formula	space group	case	theory	remark	result	measured
Cs2 Se1	P2_1/c	-	GGA-PBE	-	density 4.103 g cm⁻³; mean nearest-neighbour (NN) spacing 3.600 angstrom; lattice constant a 5.609 angstrom; unit cell dimension b 9.100 angstrom; c lattice constant 12.28 angstrom; ∠(a, c) of the conventional cell 117.1 degrees	Cs2 Se1 (phase not stated): density 4.39 g/cm³ (pycnometric)
Hf1 N5 Ti2 Zr2	R-3m	under biaxial strain of -2.4% in the (0001) plane	GGA-PBEsol	-	volume per atom 10.4 Å³ per atom	-
Li1 Ni1	Pm-3m	-	GGA-PBE	-	mean magnitude of the group velocity on the Fermi surface 3.767 10⁵ m/s	-
As4 Ca4 Ga1 Li1	Cm	-	HSE06@PBE	-	calculated minimum direct band gap 0.797 eV	-
Ag2TaNbO6	R-3	-	GGA-PBEsol	-	bulk modulus 195 GPa	-
Pt1 Si4 Ti2 Zr1	Pm	under biaxial strain of -1.5% in the (001) plane	GGA-PBEsol	-	volume per atom 15.4 Å³ per atom	-
Ga1 In1 S1 Te1	Fmmm	at 2 GPa	PET-OMat-S (machine-learned potential)	-	volume per atom 26.1 Å³ per atom	-
Mo2 Se3 Te5 W2	Pm	+0.5% [010] uniaxial strain	rev-vdW-DF2	-	volume per atom 24.8 Å³ per atom	-
Al1 B2 N2 P1	P3m1	-	revTPSS	-	harmonic mean of the directional hole effective masses 0.364 m₀	-
C8 Si7 Sn1	P3m1	-	PET-OMAD-S (machine-learned potential)	-	ΔH_f -0.07 eV/atom	-
diamond cubic Si	-	-	HSE03	-	calculated minimum direct band gap 3.154 eV	smallest direct gap 3.4 eV (diamond, approximate)
As2 Ga2 In1 P1	Imm2	under biaxial strain of -2% in the (001) plane	HSE06@PBE	-	calculated minimum direct band gap 1.145 eV	-
Ni6GaSi	P4/mmm	-1% uniaxial strain along [110]	optB88-vdW	-	density of electronic states g(E) within roughly 0.2 eV on either side of the Fermi level 0.916 states/eV per atom	-
NbTe4	P4/mcc	-	WC	-	calculated VBM–CBM gap 0.00 eV	band gap 0 eV (metallic, no gap)
Cd1 Se1 Sn1 Te1	R3m	-	r²SCAN	doubtful: it includes the strain energy of another functional's geometry	ΔH_f -0.40 eV/atom	-
Co	Fm-3m	-	GGA-PBEsol	-	magnetic moment 1.65 μB per atom	saturation moment per atom 1.8 μB (fcc)
Ge4 S1 Se3	Pm	+0.5% [001] uniaxial strain	rev-vdW-DF2	-	longest Se–neighbour distance in the first coordination sphere 2.603 angstrom; ⟨ε_⊥⟩ -0.077 %	-
Cd1 Hg3 S2 Te2	P4/mmm	at 1.5 GPa	GGA-PBE	-	calculated VBM–CBM gap 0.00 eV	-
Fe1 Mg1 O3	R-3	under biaxial strain of +1% in the (0001) plane	GGA-PBE	doubtful: the average over energy may be far from the value at the Fermi level itself, and can even change the other way	density of electronic states g(E) within roughly 0.2 eV on either side of the Fermi level 0.594 states/eV per atom	-
cristobalite-like BPO4	-	-1% [110] uniaxial strain	r²SCAN	-	lowest optical-branch frequency at the BZ center (negative for an imaginary mode) 239.9 cm^-1; relative permittivity ε_r (electronic contribution, averaged over directions) 2.539; n_∞ (orientational average) 1.593	unstrained BPO4 (high-cristobalite type, I-4): refractive index 1.597 (at 589 nm, mean index); unstrained BPO4 (tetragonal I-4): electronic permittivity 2.7 (single crystal, in the basal plane, 300 K, FTIR reflectivity)
Cr1 Fe1 Ni2	Pmmm	-	MACE-MPA-0 (machine-learned potential)	-	ΔH_f 0.03 eV/atom	-
Ni2PAs	C2/m	-	GGA-PBE	-	density of electronic states g(E) within roughly 0.2 eV on either side of the Fermi level 0.438 states/eV per atom	-
Cd8 Se3 Te5	Pm	Pm configuration, 50% heteroatomic pairs	r²SCAN	-	density 5.621 g cm⁻³; mean nearest-neighbour (NN) spacing 2.728 angstrom; lattice constant a 7.832 angstrom; unit cell dimension b 4.532 angstrom; c lattice constant 15.00 angstrom; ∠(a, c) of the conventional cell 100.2 degrees	-
O4 V1 W1	Cmmm	-3% [100] uniaxial strain	GGA-PBEsol	-	longest V–neighbour distance in the first coordination sphere 1.951 angstrom; ⟨ε_⊥⟩ 0.904 %	-